First-principles data

formula & space group & system & theory & mean atomic volume [Å3/atom] & experiment \\
\hline
NbRuAs & F-43m & - & r2SCANh & 17.2 & - \\
B20 CoSi & P213 & - & MACE-MPA-0 (machine-learned potential) & 10.7 & - \\
monoclinic TiAl$_6$ & C2/m, No. 12 & - & EAM (force field) & 16.9 & - \\
Ca2PdAu & Fm-3m & - & PET-OMat-S (machine-learned potential) & 23.3 & - \\
monoclinic Ba$_2$BiTaO$_6$ & - & (100) in-plane biaxial strain of +3% & LDA & 15.9 & - \\
rhombohedral ScInN$_2$ & R3m, No. 160 & (0001) in-plane biaxial strain of -1.5% & LDA & 14.3 & - \\
orthorhombic TaV$_3$Sn$_4$ & Amm2, No. 38 & - & r2SCAN & 20.0 & - \\
RhB & I41md & - & rev-vdW-DF2 & 10.4 & - \\
tetragonal Sr$_2$Ca & I4/mmm, No. 139 & - & MACE-MPA-0 (machine-learned potential) & 50.6 & - \\
triclinic KGaSiSeS$_3$ & P1, No. 1 & - & r2SCAN & 27.1 & - \\
rhombohedral AgGePSe & R3m, No. 160 & - & PET-OMat-S (machine-learned potential) & 23.8 & - \\
orthorhombic Ta$_2$CN & Amm2, No. 38 & - & HSE06 & 11.7 & - \\
trigonal As$_2$Se$_3$ & P$\bar{3}$m1, No. 164 & under an applied pressure of 4 GPa & r2SCAN+rVV10 & 21.7 & As2Se3 (P21/c) at ambient pressure: volume 25.62 Å³/atom (diffraction) \\
triclinic AlSeCl$_7$ & P1, No. 1 & under an applied pressure of 6 GPa & r2SCAN+D3(BJ) & 21.4 & AlSeCl7 (P1) at ambient pressure: volume 28.02 Å³/atom (diffraction) \\
CaRuNiGa2 & I-4m2 & - & HSE06 & 17.7 & - \\
WMoGe4 & C2/m & - & PET-OMat-S (machine-learned potential) & 15.4 & - \\